Relaxed structures from a DFT study of As on Y's site in Y2O3 (Ia-3)

They can include metastable forms and reference structures, such as a clean host or a free molecule. Learned potentials proposed many of the starting structures, and made any amorphous part.

A periodic cell (AsO48Y31, charge -4), relaxed in r2SCAN with forces of up to 0.15 eV/Å left:
80
Lattice="0 0 -10.6087 0 10.6087 0 10.6087 0 0" pbc="T T T"
Y 5.292 5.304 -10.607
Y 7.944 7.616 -10.6
Y 2.645 2.984 -10.549
Y 2.601 8.344 -10.538
As 1.186 0.262 -10.285
O 4.013 1.522 -9.589
O 6.779 3.925 -9.587
O 1.463 6.648 -9.567
O 8.844 9.052 -9.312
O 1.041 3.869 -9.224
O 9.194 6.247 -9.153
O 6.327 6.77 -9.221
O 4.343 9.157 -9.222
O 6.648 1.001 -9.126
O 3.939 4.301 -9.077
O 9.209 1.809 -9.025
O 1.493 9.242 -8.653
Y 5.361 2.651 -8.305
Y 10.497 7.94 -8.269
Y 2.984 0.089 -8.061
Y 8.303 0.039 -7.999
Y 2.283 5.319 -7.969
Y 7.61 5.266 -7.973
Y 0.027 2.589 -7.685
Y 5.322 7.997 -7.616
O 9.222 4.241 -6.794
O 3.928 6.353 -6.81
O 6.678 9.596 -6.771
O 1.4 1.049 -6.745
O 4.269 1.53 -6.67
O 6.361 3.822 -6.65
O 0.994 6.742 -6.688
O 9.547 9.098 -6.61
O 1.514 3.914 -6.352
O 6.79 6.677 -6.351
O 9.128 1.374 -6.267
O 3.839 9.219 -6.346
Y 2.621 7.617 -5.367
Y 2.62 2.276 -5.275
Y 7.972 2.978 -5.283
Y 10.602 5.248 -5.335
Y 5.284 5.304 -5.298
Y 7.942 8.311 -5.303
Y 5.262 10.601 -5.307
Y 10.606 10.602 -5.305
O 1.463 9.211 -4.382
O 6.739 1.388 -4.285
O 9.069 6.623 -4.314
O 3.781 3.944 -4.248
O 1.002 1.472 -3.95
O 9.566 3.81 -3.921
O 1.379 6.271 -3.91
O 4.248 6.818 -3.941
O 6.323 9.099 -3.948
O 3.878 1.002 -3.812
O 6.654 4.254 -3.799
O 9.212 9.534 -3.794
Y 0.002 7.885 -3.069
Y 5.237 2.632 -2.993
Y 7.608 0.02 -2.662
Y 8.291 5.292 -2.648
Y 2.975 5.378 -2.608
Y 2.275 10.456 -2.567
Y 0.012 2.625 -2.304
Y 5.304 7.961 -2.299
O 1.499 8.479 -1.75
O 9.065 1.279 -1.745
O 4.044 9.59 -1.561
O 1.38 4.339 -1.481
O 6.669 6.319 -1.509
O 6.271 1.488 -1.412
O 4.254 3.851 -1.385
O 9.527 6.811 -1.414
O 1.746 1.577 -1.327
O 6.825 9.221 -1.073
O 9.113 3.982 -1.04
O 3.867 6.702 -0.996
Y 7.978 2.299 -0.056
Y 5.301 0.017 -0.021
Y 0.004 5.332 -0.026

A periodic cell (AsO48Y31, charge -3, atomic moments summing to 0.6 μB), relaxed in r2SCAN with forces of up to 0.13 eV/Å left:
80
Lattice="0 0 -10.6087 0 10.6087 0 10.6087 0 0" pbc="T T T"
Y 7.953 7.615 -10.597
Y 2.621 8.304 -10.572
Y 2.635 2.995 -10.545
As 1.037 0.359 -10.22
O 3.943 1.45 -9.586
O 6.783 3.921 -9.582
O 1.472 6.662 -9.57
O 8.88 9.061 -9.331
O 1.036 3.877 -9.223
O 6.33 6.772 -9.228
O 4.314 9.153 -9.221
O 6.656 1.02 -9.12
O 9.306 1.717 -9.086
O 3.934 4.282 -9.093
O 9.205 6.258 -9.144
O 1.478 9.315 -8.772
Y 5.341 2.646 -8.314
Y 10.513 7.944 -8.276
Y 8.3 0.025 -7.994
Y 2.997 0.072 -7.998
Y 2.287 5.317 -7.967
Y 7.612 5.27 -7.972
Y 0.033 2.591 -7.678
Y 5.319 7.985 -7.621
O 9.227 4.238 -6.803
O 3.929 6.353 -6.808
O 6.675 9.581 -6.777
O 1.398 1.041 -6.736
O 4.268 1.522 -6.669
O 6.354 3.813 -6.667
O 1.011 6.755 -6.69
O 9.555 9.101 -6.62
O 1.514 3.919 -6.352
O 6.791 6.674 -6.355
O 9.131 1.375 -6.287
O 3.833 9.227 -6.346
Y 2.63 7.61 -5.353
Y 2.627 2.289 -5.279
Y 7.97 2.978 -5.299
Y 5.295 5.302 -5.303
Y 10.602 5.262 -5.338
Y 7.946 8.304 -5.307
Y 5.285 10.602 -5.306
Y 10.6 10.604 -5.3
O 1.473 9.213 -4.372
O 6.757 1.383 -4.281
O 9.078 6.632 -4.308
O 3.794 3.937 -4.248
O 1.026 1.47 -3.933
O 9.563 3.812 -3.935
O 1.38 6.285 -3.887
O 4.25 6.809 -3.934
O 6.326 9.102 -3.943
O 3.896 1.008 -3.815
O 6.661 4.25 -3.807
O 9.215 9.534 -3.8
Y 0.004 7.898 -3.055
Y 5.261 2.633 -2.991
Y 7.62 0.022 -2.658
Y 8.288 5.298 -2.654
Y 2.982 5.346 -2.624
Y 2.291 10.485 -2.631
Y 10.606 2.643 -2.327
Y 5.303 7.967 -2.3
O 9.088 1.271 -1.729
O 1.415 8.625 -1.686
O 1.385 4.311 -1.478
O 6.662 6.327 -1.514
O 4.002 9.593 -1.517
O 6.285 1.482 -1.4
O 4.255 3.833 -1.38
O 9.53 6.808 -1.412
O 1.678 1.503 -1.243
O 6.82 9.22 -1.07
O 9.112 3.981 -1.047
O 3.849 6.691 -1.009
Y 5.322 0.002 -0.006
Y 7.989 2.299 -0.05
Y 0 5.329 -0.025
Y 5.303 5.298 -0.005

A periodic cell (AsO48Y31, charge +1, atomic moments summing to 0.9 μB), relaxed in r2SCAN with forces of up to 0.27 eV/Å left:
80
Lattice="0 0 -10.6087 0 10.6087 0 10.6087 0 0" pbc="T T T"
Y 5.319 0 -10.598
Y 2.66 3.005 -10.553
As 0.069 0.07 -10.538
O 3.847 1.395 -9.562
O 6.823 3.925 -9.57
O 1.495 6.755 -9.553
O 9.154 9.251 -9.598
O 9.838 1.31 -9.363
O 1.246 9.837 -9.298
O 1.047 3.85 -9.214
O 6.351 6.817 -9.237
O 4.194 9.135 -9.22
O 6.756 1.056 -9.113
O 3.921 4.264 -9.11
O 9.248 6.378 -9.109
Y 5.337 2.667 -8.3
Y 10.601 7.98 -8.335
Y 7.621 5.322 -7.955
Y 8.331 10.57 -7.961
Y 3.005 0.056 -7.948
Y 2.309 5.339 -7.941
Y 0.057 2.66 -7.605
Y 5.293 7.964 -7.614
O 1.396 1.047 -6.759
O 9.251 4.256 -6.813
O 3.924 6.362 -6.784
O 6.694 9.573 -6.812
O 4.264 1.499 -6.687
O 6.361 3.823 -6.684
O 1.04 6.825 -6.685
O 9.589 9.121 -6.688
O 9.135 1.39 -6.418
O 6.794 6.693 -6.352
O 3.797 9.25 -6.352
O 1.498 3.922 -6.345
Y 5.308 0 -5.293
Y 10.607 0.011 -5.29
Y 2.668 2.31 -5.27
Y 7.964 2.995 -5.316
Y 0 5.316 -5.301
Y 5.311 5.312 -5.297
Y 2.654 7.622 -5.286
Y 7.957 8.3 -5.307
O 6.817 1.371 -4.259
O 9.112 6.683 -4.257
O 3.823 3.926 -4.247
O 1.498 9.249 -4.232
O 1.056 1.496 -3.854
O 9.573 3.797 -3.916
O 4.257 6.795 -3.915
O 6.352 9.112 -3.925
O 3.925 1.04 -3.784
O 6.694 4.257 -3.816
O 1.371 6.351 -3.792
O 9.231 9.573 -3.823
Y 5.322 2.655 -2.987
Y 10.591 7.967 -2.981
Y 8.301 5.301 -2.651
Y 2.995 5.295 -2.644
Y 2.274 10.601 -2.629
Y 7.627 10.592 -2.641
Y 10.57 2.648 -2.278
Y 5.301 7.958 -2.308
O 9.251 1.011 -1.453
O 1.389 4.193 -1.475
O 6.683 6.351 -1.497
O 3.921 9.591 -1.487
O 6.377 1.5 -1.361
O 4.256 3.796 -1.359
O 9.571 6.785 -1.378
O 1.013 9.154 -1.36
O 9.121 3.921 -1.018
O 3.798 6.694 -1.035
O 6.784 9.231 -1.036
O 1.308 1.246 -0.772
Y 7.978 2.274 -0.008
Y 0.01 5.321 -0.002
Y 5.315 5.308 0
Y 7.967 7.628 -0.018
Y 2.647 8.332 -0.039

A periodic cell (AsO48Y31, charge +1, atomic moments summing to 0.9 μB), relaxed in r2SCAN with forces of up to 0.15 eV/Å left:
80
Lattice="0 0 -10.6087 0 10.6087 0 10.6087 0 0" pbc="T T T"
Y 7.977 2.268 -10.594
Y 2.649 2.992 -10.572
O 9.239 9.312 -9.732
O 3.84 1.386 -9.568
O 6.819 3.917 -9.57
O 1.49 6.724 -9.575
O 9.729 1.368 -9.315
O 1.042 3.841 -9.225
O 6.353 6.814 -9.247
O 4.204 9.122 -9.238
O 1.295 9.729 -9.243
O 6.723 1.036 -9.12
O 3.925 4.259 -9.112
O 9.235 6.402 -9.125
Y 5.324 2.66 -8.302
Y 0.015 7.977 -8.342
Y 2.991 0.039 -7.961
Y 2.308 5.325 -7.951
Y 7.618 5.319 -7.962
Y 8.339 10.59 -7.98
Y 0.038 2.65 -7.618
Y 5.289 7.959 -7.622
O 1.385 1.043 -6.77
O 9.243 4.254 -6.817
O 3.919 6.358 -6.791
O 6.689 9.568 -6.822
O 4.258 1.5 -6.685
O 6.357 3.82 -6.69
O 1.039 6.82 -6.693
O 9.572 9.118 -6.726
O 9.121 1.372 -6.406
O 1.499 3.925 -6.352
O 6.787 6.688 -6.36
O 3.793 9.244 -6.357
Y 5.303 0 -5.307
Y 10.607 0 -5.306
Y 2.659 2.308 -5.286
Y 7.959 2.989 -5.321
Y 5.303 5.304 -5.307
Y 10.607 5.304 -5.307
Y 2.648 7.619 -5.292
Y 7.948 8.299 -5.328
O 6.813 1.364 -4.257
O 3.819 3.92 -4.253
O 9.107 6.683 -4.262
O 1.485 9.236 -4.209
O 1.035 1.491 -3.887
O 9.567 3.789 -3.921
O 4.249 6.788 -3.923
O 6.349 9.109 -3.928
O 3.917 1.04 -3.791
O 6.687 4.25 -3.823
O 1.363 6.354 -3.797
O 9.221 9.565 -3.843
Y 5.318 2.649 -2.992
Y 10.569 7.958 -2.995
Y 2.988 5.29 -2.652
Y 8.298 5.283 -2.663
Y 7.615 10.57 -2.653
Y 2.267 0.017 -2.634
Y 10.589 2.631 -2.271
Y 5.282 7.949 -2.312
O 1.371 4.205 -1.489
O 6.682 6.35 -1.502
O 3.883 9.573 -1.493
O 9.31 0.88 -1.371
O 6.401 1.486 -1.375
O 4.253 3.794 -1.367
O 9.564 6.768 -1.389
O 0.879 9.24 -1.3
O 9.117 3.884 -1.038
O 3.788 6.69 -1.043
O 6.767 9.222 -1.046
O 1.367 1.296 -0.882
Y 5.304 -0.001 -0.002
As 10.607 0 -0.002
Y -0.001 5.304 -0.003
Y 5.304 5.304 -0.002
Y 7.957 7.616 -0.041
Y 2.63 8.339 -0.021

A periodic cell (AsO48Y31), relaxed in r2SCAN with forces of up to 0.27 eV/Å left:
80
Lattice="0 0 -10.6087 0 10.6087 0 10.6087 0 0" pbc="T T T"
Y 2.655 3.004 -10.564
Y 7.959 7.617 -10.599
Y 5.337 10.606 -10.589
As 0.081 0.081 -10.527
O 3.841 1.394 -9.558
O 6.816 3.922 -9.573
O 1.497 6.756 -9.538
O 9.808 1.338 -9.353
O 8.969 9.123 -9.391
O 1.256 9.809 -9.27
O 1.05 3.843 -9.215
O 6.334 6.79 -9.229
O 4.227 9.142 -9.204
O 6.756 1.072 -9.111
O 3.922 4.263 -9.111
O 9.255 6.323 -9.104
Y 5.335 2.661 -8.304
Y 10.565 7.99 -8.321
Y 3.004 0.045 -7.953
Y 7.619 5.309 -7.959
Y 2.305 5.336 -7.948
Y 8.309 10.577 -7.938
Y 0.045 2.654 -7.605
Y 5.307 7.965 -7.61
O 1.394 1.05 -6.765
O 9.242 4.25 -6.809
O 3.929 6.356 -6.79
O 6.685 9.576 -6.787
O 4.263 1.497 -6.686
O 6.356 3.818 -6.68
O 1.037 6.818 -6.687
O 9.603 9.127 -6.635
O 9.141 1.405 -6.381
O 3.801 9.243 -6.357
O 1.496 3.923 -6.347
O 6.801 6.69 -6.347
Y 10.604 0.02 -5.272
Y 2.662 2.306 -5.273
Y 7.965 3 -5.301
Y 5.313 5.313 -5.295
Y 10.604 5.319 -5.312
Y 2.65 7.62 -5.299
Y 7.964 8.305 -5.293
Y 5.297 10.605 -5.29
O 6.791 1.38 -4.275
O 3.818 3.93 -4.252
O 9.107 6.676 -4.267
O 1.503 9.256 -4.286
O 1.071 1.498 -3.854
O 9.576 3.822 -3.924
O 4.261 6.803 -3.919
O 6.343 9.107 -3.932
O 3.922 1.037 -3.791
O 6.69 4.262 -3.807
O 1.38 6.334 -3.819
O 9.232 9.57 -3.799
Y 5.31 2.651 -2.989
Y 0.011 7.959 -2.992
Y 7.617 0.011 -2.649
Y 3 5.309 -2.643
Y 8.305 5.316 -2.645
Y 2.289 10.566 -2.62
Y 10.577 2.67 -2.299
Y 5.315 7.965 -2.303
O 9.124 1.218 -1.638
O 1.405 4.228 -1.469
O 6.676 6.342 -1.502
O 1.219 8.97 -1.486
O 3.975 9.605 -1.481
O 6.324 1.506 -1.354
O 4.25 3.799 -1.366
O 9.57 6.81 -1.376
O 9.127 3.974 -1.005
O 3.822 6.686 -1.032
O 6.81 9.233 -1.038
O 1.338 1.256 -0.8
Y 7.989 2.289 -0.044
Y 0.02 5.337 -0.004
Y 5.318 5.297 -0.004
Y 2.67 8.31 -0.032

A periodic cell (AsO96Y63, charge +1, atomic moments summing to 0.9 μB), relaxed in r2SCAN with forces of up to 0.15 eV/Å left:
160
Lattice="-10.6087 -10.6087 0 -10.6087 0 -10.6087 0 -10.6087 -10.6087" pbc="T T T"
As -21.147 -21.146 -21.147
O -12.074 -11.98 -20.2
O -14.862 -14.415 -19.843
O -17.305 -16.962 -19.726
Y -13.6 -15.908 -18.564
Y -12.895 -10.657 -18.574
Y -15.909 -13.261 -18.22
Y -10.557 -7.96 -18.218
O -17.29 -14.867 -17.405
O -14.519 -11.651 -17.414
O -9.22 -9.574 -17.391
O -16.962 -19.726 -17.306
O -14.867 -17.404 -17.291
O -11.636 -12.108 -17.3
O -19.726 -17.305 -16.962
O -14.417 -14.535 -16.957
O -12.091 -9.227 -17.037
Y -13.261 -18.219 -15.91
Y -15.909 -15.91 -15.91
Y -10.608 -15.906 -15.912
Y -18.563 -13.6 -15.908
Y -13.257 -12.921 -15.911
Y -15.911 -10.608 -15.907
Y -10.606 -10.609 -15.904
Y -7.948 -8.302 -15.897
O -14.415 -19.843 -14.863
O -17.404 -17.29 -14.868
O -12.104 -14.536 -14.863
O -9.12 -11.983 -14.866
O -14.407 -9.235 -14.875
O -11.651 -17.414 -14.52
O -16.956 -14.417 -14.535
O -14.863 -12.104 -14.537
O -9.566 -9.115 -14.532
O -11.648 -6.804 -14.542
O -14.534 -16.957 -14.418
O -19.843 -14.863 -14.416
O -9.235 -14.875 -14.407
O -11.985 -11.648 -14.426
O -6.679 -9.564 -14.418
Y -15.907 -18.564 -13.6
Y -10.607 -13.258 -13.6
Y -18.219 -15.909 -13.262
Y -12.921 -15.91 -13.257
Y -13.599 -10.607 -13.258
Y -8.299 -10.606 -13.253
Y -2.987 -10.628 -13.255
Y -12.916 -5.311 -13.265
Y -10.657 -18.574 -12.895
Y -15.91 -13.257 -12.922
Y -5.311 -13.264 -12.916
Y -10.601 -7.952 -12.91
O -11.98 -20.2 -12.073
O -9.227 -17.037 -12.092
O -14.536 -14.863 -12.105
O -17.299 -11.636 -12.109
O -6.676 -11.642 -12.091
O -11.981 -9.562 -12.099
O -9.222 -6.338 -12.091
O -11.648 -14.425 -11.985
O -20.198 -12.074 -11.982
O -9.562 -12.098 -11.981
O -14.866 -9.12 -11.983
O -4.236 -9.104 -11.976
O -6.344 -6.792 -11.984
O -11.651 -3.818 -11.989
O -17.413 -14.519 -11.652
O -3.818 -11.989 -11.652
O -12.108 -17.299 -11.637
O -6.804 -14.541 -11.648
O -14.425 -11.985 -11.648
O -9.106 -9.223 -11.645
O -12.09 -6.676 -11.643
Y -18.574 -12.895 -10.658
Y -7.96 -18.218 -10.558
Y -15.906 -15.911 -10.608
Y -10.609 -15.904 -10.607
Y -13.257 -13.599 -10.607
Y -7.951 -12.909 -10.602
Y -15.904 -10.606 -10.609
Y -10.602 -10.602 -10.602
Y -5.296 -10.612 -10.601
Y -13.252 -8.299 -10.607
Y -2.638 -8.336 -10.626
Y -7.946 -7.606 -10.6
Y -10.6 -5.296 -10.613
Y -13.254 -2.987 -10.628
O -9.115 -14.531 -9.567
O -12.098 -11.981 -9.563
O -17.39 -9.22 -9.574
O -6.771 -9.224 -9.557
O -14.417 -6.679 -9.565
O -3.79 -6.689 -9.575
O -9.116 -3.853 -9.552
O -0.763 -9.317 -9.375
O -9.374 -0.764 -9.317
O -9.574 -17.39 -9.22
O -14.875 -14.407 -9.236
O -17.037 -12.091 -9.228
O -6.338 -12.091 -9.223
O -11.644 -9.106 -9.223
O -9.556 -6.771 -9.225
O -11.983 -14.866 -9.12
O -9.222 -11.644 -9.107
O -14.531 -9.566 -9.116
O -3.853 -9.551 -9.117
O -6.671 -6.337 -9.107
O -11.975 -4.237 -9.105
Y -10.606 -13.252 -8.299
Y -15.897 -7.949 -8.303
Y -5.286 -7.95 -8.3
Y -10.625 -2.638 -8.337
Y -18.218 -10.558 -7.96
Y -12.909 -10.602 -7.952
Y -8.299 -5.286 -7.951
Y -2.993 -5.297 -7.959
Y -8.302 -15.897 -7.949
Y -7.606 -10.599 -7.947
Y -10.599 -7.946 -7.607
Y -5.319 -2.645 -7.619
O -14.541 -11.648 -6.805
O -9.224 -9.557 -6.772
O -1.363 -6.36 -6.821
O -11.983 -6.343 -6.793
O -6.686 -4.25 -6.791
O -9.564 -14.417 -6.679
O -11.642 -12.09 -6.677
O -6.337 -9.106 -6.672
O -4.25 -6.791 -6.686
O -9.574 -3.789 -6.689
O -3.819 -3.919 -6.355
O -6.82 -1.363 -6.36
O -6.792 -11.983 -6.344
O -12.091 -9.223 -6.338
O -9.106 -6.671 -6.338
Y -13.264 -12.916 -5.312
Y -10.612 -10.601 -5.297
Y -7.95 -8.299 -5.287
Y -2.645 -7.619 -5.32
Y -5.303 -5.303 -5.304
Y -0.003 -5.301 -5.304
Y -7.959 -2.993 -5.298
Y -5.303 -0.003 -5.302
O -6.791 -6.686 -4.25
O -1.497 -3.927 -4.265
O -9.104 -11.976 -4.238
O -9.551 -9.117 -3.853
O -6.355 -3.819 -3.919
O -4.264 -1.497 -3.927
O -11.988 -11.651 -3.819
O -6.689 -9.574 -3.79
O -3.919 -6.355 -3.819
Y -10.627 -13.255 -2.988
Y -5.297 -7.959 -2.993
Y -8.336 -10.626 -2.638
Y -7.618 -5.319 -2.646
O -3.927 -4.264 -1.498
O -6.359 -6.82 -1.364
O -9.317 -9.374 -0.764
Y -5.301 -5.303 -0.004

A periodic cell (AsO96Y63, charge -4), relaxed in r2SCAN with forces of up to 0.11 eV/Å left:
160
Lattice="-10.6087 -10.6087 0 -10.6087 0 -10.6087 0 -10.6087 -10.6087" pbc="T T T"
O -12.402 -12.169 -19.906
O -14.898 -14.435 -19.842
O -17.249 -16.901 -19.69
Y -13.6 -15.898 -18.565
Y -12.936 -10.559 -18.601
Y -10.57 -8.021 -18.308
Y -15.881 -13.233 -18.225
O -17.262 -14.849 -17.392
O -14.546 -11.62 -17.367
O -16.919 -19.667 -17.28
O -9.176 -9.54 -17.34
O -14.837 -17.356 -17.244
O -11.642 -12.098 -17.212
O -19.689 -17.273 -16.971
O -14.399 -14.501 -16.952
O -12.046 -9.247 -16.856
Y -13.248 -18.205 -15.875
Y -15.899 -15.874 -15.883
Y -18.576 -13.604 -15.928
Y -13.246 -12.878 -15.901
Y -15.932 -10.615 -15.898
Y -10.566 -10.61 -15.935
Y -7.945 -8.272 -15.916
O -14.448 -19.818 -14.895
O -17.403 -17.236 -14.854
O -12.093 -14.519 -14.861
O -9.084 -11.996 -14.851
O -14.443 -9.23 -14.877
O -11.639 -17.375 -14.521
O -19.839 -14.946 -14.52
O -16.951 -14.371 -14.519
O -14.85 -12.086 -14.519
O -9.539 -9.104 -14.519
O -11.659 -6.817 -14.55
O -14.525 -16.935 -14.388
O -9.223 -14.862 -14.427
O -11.96 -11.638 -14.385
O -6.689 -9.554 -14.424
Y -15.936 -18.548 -13.608
Y -10.595 -13.254 -13.608
Y -13.587 -10.592 -13.266
Y -8.296 -10.603 -13.27
Y -3.013 -10.592 -13.274
Y -12.943 -5.319 -13.293
Y -12.891 -15.896 -13.236
Y -18.232 -15.814 -13.225
Y -5.318 -13.273 -12.952
Y -10.604 -18.587 -12.904
Y -15.892 -13.235 -12.88
Y -10.597 -7.949 -12.935
O -12.192 -19.911 -12.365
O -19.665 -12.748 -12.388
O -9.226 -16.873 -12.066
O -14.501 -14.863 -12.08
O -6.706 -11.68 -12.13
O -17.13 -11.58 -12.149
O -11.96 -9.557 -12.106
O -9.226 -6.343 -12.131
O -11.631 -14.379 -11.976
O -9.565 -12.091 -11.987
O -14.812 -9.073 -12.007
O -4.396 -9.149 -12.007
O -6.364 -6.762 -11.994
O -11.698 -3.821 -12.037
O -6.806 -14.531 -11.66
O -3.85 -12.005 -11.689
O -9.108 -9.225 -11.66
O -12.102 -6.686 -11.696
O -12.102 -17.213 -11.612
O -17.327 -14.508 -11.602
O -14.337 -11.967 -11.649
Y -2.663 -8.299 -10.664
Y -10.608 -5.275 -10.651
Y -15.916 -15.899 -10.601
Y -10.595 -15.905 -10.597
Y -13.248 -13.6 -10.597
Y -7.961 -12.917 -10.617
Y -15.878 -10.569 -10.617
Y -10.597 -10.601 -10.617
Y -5.328 -10.626 -10.628
Y -13.229 -8.286 -10.616
Y -7.964 -7.597 -10.622
Y -13.277 -2.988 -10.612
Y -7.947 -18.244 -10.543
Y -18.597 -12.867 -10.533
As -20.026 -10.324 -10.295
O -9.105 -14.5 -9.557
O -12.083 -11.975 -9.57
O -6.856 -9.239 -9.578
O -17.154 -9.082 -9.584
O -14.384 -6.666 -9.571
O -3.868 -6.688 -9.586
O -9.145 -3.987 -9.59
O -9.586 -6.816 -9.252
O -9.538 -17.325 -9.21
O -14.853 -14.425 -9.224
O -6.372 -12.122 -9.233
O -16.828 -12.031 -9.229
O -11.614 -9.113 -9.242
O -12.013 -4.372 -9.179
O -11.986 -14.851 -9.093
O -9.232 -11.642 -9.124
O -4.05 -9.625 -9.132
O -14.446 -9.53 -9.108
O -6.709 -6.355 -9.122
O -1.463 -8.763 -8.995
O -9.066 -1.395 -8.627
Y -10.607 -13.252 -8.303
Y -5.325 -7.98 -8.329
Y -15.84 -7.921 -8.282
Y -10.71 -2.658 -8.274
Y -18.211 -10.517 -8.058
Y -8.28 -15.891 -7.955
Y -12.898 -10.602 -7.963
Y -7.621 -10.612 -7.956
Y -2.993 -5.353 -7.98
Y -8.341 -5.301 -7.98
Y -10.61 -7.95 -7.612
Y -5.309 -2.63 -7.62
O -14.518 -11.644 -6.811
O -9.252 -9.576 -6.823
O -1.379 -6.364 -6.811
O -11.983 -6.339 -6.784
O -6.702 -4.266 -6.833
O -9.566 -14.415 -6.709
O -11.67 -12.114 -6.695
O -6.368 -9.124 -6.686
O -4.274 -6.826 -6.705
O -9.604 -3.864 -6.672
O -6.791 -11.991 -6.364
O -12.128 -9.209 -6.365
O -3.829 -3.955 -6.362
O -9.121 -6.705 -6.35
O -6.758 -1.379 -6.331
Y -10.614 -15.953 -5.358
Y -7.968 -2.982 -5.362
Y -13.28 -12.934 -5.322
Y -15.927 -10.599 -5.33
Y -10.64 -10.606 -5.291
Y -7.992 -8.348 -5.281
Y -2.639 -7.636 -5.331
Y -10.598 -5.31 -5.29
Y -5.331 -5.33 -5.334
O -9.163 -11.986 -4.409
O -6.826 -6.706 -4.268
O -1.531 -3.985 -4.327
O -9.624 -9.132 -3.972
O -6.36 -3.829 -3.962
O -4.295 -1.514 -3.97
O -12.02 -11.686 -3.829
O -6.714 -9.602 -3.821
O -3.956 -6.365 -3.837
Y -10.602 -13.327 -3.064
Y -5.341 -7.979 -2.997
Y -8.306 -10.757 -2.575
Y -7.619 -5.314 -2.646
O -3.964 -4.286 -1.538
O -6.331 -6.783 -1.385
O -8.87 -9.037 -1.327
Y -5.306 -5.309 -0.012
